First-principles data

## β-cristobalite silica (space group I-42d, #122), (100) plane strained biaxially by +1.2%
SCAN+rVV10 results
volume: 15.0 Å3/atom
experimental value: unstrained SiO2 (P3121): volume 12.58 Å³/atom (diffraction)

## phenacite-type germanium nitride, +2.4% shear, axes [1-100] and [11-20]
hybrid DFT (HSE06) results
calculated smallest direct gap: 3.823 eV
E(ε) − E(0): 1.777 meV/atom
shear stress τ: 1.947 GPa

## Ga4AlP2As3 (space group Imm2), +1.2% biaxial strain in the (010) plane
hybrid DFT (HSE06) results
onset energy of strong light absorption (abs. coeff. 10/μm): 2.828 eV
R at 589 nm: 29.76 %
RI at 589 nm: 3.400
RI at 193 nm: 1.877
extinction coefficient at 193 nm: 2.847

## trigonal WTa2S4Te2 (space group P3m1, #156)
rev-vdW-DF2 results
unit cell dimension a: 3.373 Å
unit cell dimension c: 19.86 Å
ρ_calc: 7.885 g cm⁻³
mean NN distance: 2.566 Å

## orthorhombic Al2NiV2B2 (space group Cmmm, #65)
DFT (r2SCAN) results
D(E) averaged from about 0.2 eV below to about 0.2 eV above EF: 0.590 states/eV per atom

## tetragonal GaFeHf4 (space group P4/mcc, #124)
HISS+SOC results
D(E) averaged from about 0.4 eV below to about 0.4 eV above EF: 0.655 states/eV per atom

## RhO2 (space group R-3m), on the lattice of CoO2
MS-B86bl results
D(E) averaged from about 0.2 eV below to about 0.2 eV above EF: 0.525 states/eV per atom
mean Fermi speed: 1.372 10⁵ m/s
spin polarisation of the electronic states near the Fermi level: -46.14 %
largest on-site spin moment: 0.622 Bohr magnetons

## wurtzite indium nitride (space group P63mc, #186), (0001) plane strained biaxially by +1.5%
PET-OMat-S (machine-learned potential) results
volume: 16.4 Å3/atom
experimental value: unstrained InN (P63mc): volume 15.39 Å³/atom (diffraction)

## monoclinic Ni2CoFe3 (space group C2/m, #12)
rVV10 results
D(E) averaged from about 0.2 eV below to about 0.2 eV above EF: 1.088 states/eV per atom
spin polarisation of the electronic states near the Fermi level: -12.65 %
largest on-site spin moment: 2.443 Bohr magnetons

## orthorhombic Na3ClI2 (space group Imm2, #44)
DD-r2SCANH results
calculated energy gap: 6.38 eV

## orthorhombic TaLaN2O (space group Fmmm, #69), under uniaxial strain of -1.5% in the [100] direction
DFT (r2SCAN) results
calculated smallest direct gap: 1.108 eV
experimental value: unstrained TaLaN2O (alloy, Imma): band gap 2.0 eV (optical measurement)

## C5N4 (space group R3c)
rev-vdW-DF2 results
remark: doubtful
average electron effective mass: 2.35 m0

## chalcopyrite cadmium silicon phosphide, under uniaxial strain of -0.8% in the [110] direction
mTASK results
directional harmonic mean hole mass ⟨1/mh*⟩⁻¹: 0.356 m0
experimental value: unstrained CdSiP2 (chalcopyrite, I-42d): hole mass 0.7 m_e

## orthorhombic AlGa6PSb6 (space group Imm2, #44), (001) in-plane biaxial strain of -3%, no out-of-plane cell relaxation
r2SCAN+rVV10 results
directional harmonic mean hole mass ⟨1/mh*⟩⁻¹: 0.179 m0
E(ε) − E(0): 22.59 meV/atom
mean biaxial stress (tension positive): -4.758 GPa

## tetragonal CuCo4 (space group I4/m, #87)
PBEsol+DMFT results
calculated energy gap: 0.00 eV

## Hg2Cd2S3Se (space group Pmm2)
DFT (r2SCAN) results
volume: 26.6 Å3/atom